Computed values

Bi₂Te (bismuth telluride) (P4/nmm), in the unit cell of Sb₂Te | DFT (LDA) | DOS within ~0.2 eV of E_F: 0.601 states/eV per atom
ScIn₂GaN₄ (scandium indium gallium nitride) (P3m1) | GW (G0W0@PBE) | computed VBM–CBM gap: 1.37 eV
rock-salt tin telluride | WC | v_L (polycrystal): 3.715 km s⁻¹ | speed of sound (shear waves, polycrystal): 2.195 km s⁻¹ | elastic Debye temperature θ_D: 230.2 K [experiment: longitudinal speed of sound 3250 m/s (ultrasonic pulse echo), transverse speed of sound 1750 m/s (ultrasonic pulse echo), Debye temperature 130 K (calorimetric, specific heat)]
Mo₂S₃Se (P3m1) | HSE06@PBE | computed VBM–CBM gap: 1.26 eV [experiment: Mo2S3Se (alloy, P63/mmc): optical gap 1.79 eV (1 layer, photoluminescence)]